Q: What does PET-OMAD-S (machine-learned potential) give for zinc-blende gallium(III) phosphide?
A: The modulus of rigidity (Hill average) is 45.07 GPa, the modulus of elasticity (Hill average) is 113.5 GPa, the elastic modulus C$_{11}$ is 119.2 GPa, the elastic modulus C$_{12}$ is 58.20 GPa, the elastic modulus C$_{44}$ is 58.60 GPa and the Voigt-Reuss-Hill Poisson ratio ν$_{VRH}$ is 0.259.
Measurements on GaP (F-43m) find a shear modulus of 56.5 GPa, a Young's modulus of 139 GPa (polycrystal, 298 K), a C11 of 140.5 GPa (cubic), a C12 of 62.03 GPa, a C44 of 70.3 GPa (quoted from Yogurtcu et al. 1981) and a Poisson's ratio of 0.31 (single crystal).

Task: estimate the PET-OMAD-S (machine-learned potential) result for RhAl3 (space group Pm-3m).
Answer: modulus of rigidity (Hill average) 50.42 GPa, modulus of elasticity (Hill average) 134.7 GPa, elastic modulus C$_{11}$ 198.0 GPa, elastic modulus C$_{12}$ 105.7 GPa, elastic modulus C$_{44}$ 53.48 GPa and Voigt-Reuss-Hill Poisson ratio ν$_{VRH}$ 0.336

Task: estimate the PBEsol result for macedonite (lead titanium oxide).
Answer: modulus of rigidity (Hill average) 42.69 GPa, modulus of elasticity (Hill average) 107.5 GPa, elastic modulus C$_{11}$ 242.4 GPa, elastic modulus C$_{12}$ 103.8 GPa and elastic modulus C$_{13}$ 73.19 GPa
Measurements on it find a Young's modulus of 81 GPa (298 K), a C11 of 235 GPa (perovskite, 300 K, Brillouin scattering), a C12 of 97 GPa (perovskite, 300 K, Brillouin scattering) and a C13 of 77 GPa (single crystal, Brillouin scattering).

Task: estimate the PET-OMAD-S (machine-learned potential) result for CaAgTeF (space group P4/nmm).
Answer: modulus of rigidity (Hill average) 22.87 GPa, modulus of elasticity (Hill average) 60.61 GPa, elastic modulus C$_{11}$ 95.32 GPa, elastic modulus C$_{12}$ 42.47 GPa, elastic modulus C$_{13}$ 44.44 GPa and elastic modulus C$_{33}$ 71.39 GPa

Q: What does LDA give for TiCuAl (space group F-43m)?
A: The modulus of rigidity (Hill average) is 65.02 GPa, the modulus of elasticity (Hill average) is 166.6 GPa, the elastic modulus C$_{11}$ is 210.7 GPa, the elastic modulus C$_{12}$ is 84.68 GPa, the elastic modulus C$_{44}$ is 66.40 GPa and the Voigt-Reuss-Hill Poisson ratio ν$_{VRH}$ is 0.281.

Task: estimate the PBEsol result for ScPb$_{3}$Se$_{4}$ (space group Pm-3m).
Answer: modulus of rigidity (Hill average) 24.08 GPa, modulus of elasticity (Hill average) 63.51 GPa, largest normal-mode wavenumber at the simulation cell's Brillouin-zone center 130.1 cm⁻¹, Voigt-Reuss-Hill Poisson ratio ν$_{VRH}$ 0.319, longitudinal wave velocity of the polycrystalline aggregate 3.433 km/s and polycrystalline transverse sound velocity 1.772 km/s

Q: What does PET-OMAD-S (machine-learned potential) give for CoNi$_{3}$Si$_{8}$ (space group Pm-3m)?
A: The modulus of rigidity (Hill average) is 70.26 GPa, the modulus of elasticity (Hill average) is 184.5 GPa, the largest normal-mode wavenumber at the simulation cell's Brillouin-zone center is 421.6 cm⁻¹, the CoSi$_{2}$–NiSi$_{2}$ mixing energy (Fm-3m endmembers as reference) is -35.33 meV/atom, the Voigt-Reuss-Hill Poisson ratio ν$_{VRH}$ is 0.313 and the longitudinal wave velocity of the polycrystalline aggregate is 7.212 km/s.

Task: estimate the PET-OMAD-S (machine-learned potential) result for chalcopyrite copper gallium selenide (space group I-42d).
Answer: modulus of rigidity (Hill average) 27.46 GPa, modulus of elasticity (Hill average) 72.47 GPa, elastic modulus C$_{11}$ 88.80 GPa, elastic modulus C$_{12}$ 56.16 GPa, elastic modulus C$_{13}$ 55.91 GPa and elastic modulus C$_{33}$ 88.37 GPa

Task: estimate the PET-OMAD-S (machine-learned potential) result for CaGaSnH (space group P3m1).
Answer: modulus of rigidity (Hill average) 25.31 GPa, modulus of elasticity (Hill average) 64.00 GPa, elastic modulus C$_{11}$ 98.94 GPa, elastic modulus C$_{12}$ 36.79 GPa, elastic modulus C$_{13}$ 28.37 GPa and elastic modulus C$_{33}$ 49.80 GPa

Task: estimate the PET-OMAD-S (machine-learned potential) result for AlBAs$_{2}$ (space group P-4m2).
Answer: modulus of rigidity (Hill average) 52.52 GPa, modulus of elasticity (Hill average) 132.1 GPa, largest normal-mode wavenumber at the simulation cell's Brillouin-zone center 593.9 cm⁻¹, Voigt-Reuss-Hill Poisson ratio ν$_{VRH}$ 0.258, longitudinal wave velocity of the polycrystalline aggregate 6.105 km/s and polycrystalline transverse sound velocity 3.488 km/s

Task: estimate the PET-OMAD-S (machine-learned potential) result for Mo3W (space group Fm-3m).
Answer: modulus of rigidity (Hill average) 99.35 GPa, modulus of elasticity (Hill average) 265.4 GPa, largest normal-mode wavenumber at the simulation cell's Brillouin-zone center 227.7 cm⁻¹, alloy formation energy referenced to the Im-3m phases of molybdenum and tungsten -2.935 meV/atom, Voigt-Reuss-Hill Poisson ratio ν$_{VRH}$ 0.336 and longitudinal wave velocity of the polycrystalline aggregate 5.623 km/s

Q: What does PET-MAD-S 1.6 (machine-learned potential) give for TiTaRuAl (space group P4mm)?
A: The modulus of rigidity (Hill average) is 60.45 GPa, the modulus of elasticity (Hill average) is 159.9 GPa, the elastic modulus C$_{11}$ is 274.9 GPa, the elastic modulus C$_{12}$ is 101.3 GPa, the elastic modulus C$_{13}$ is 123.5 GPa and the elastic modulus C$_{33}$ is 153.9 GPa.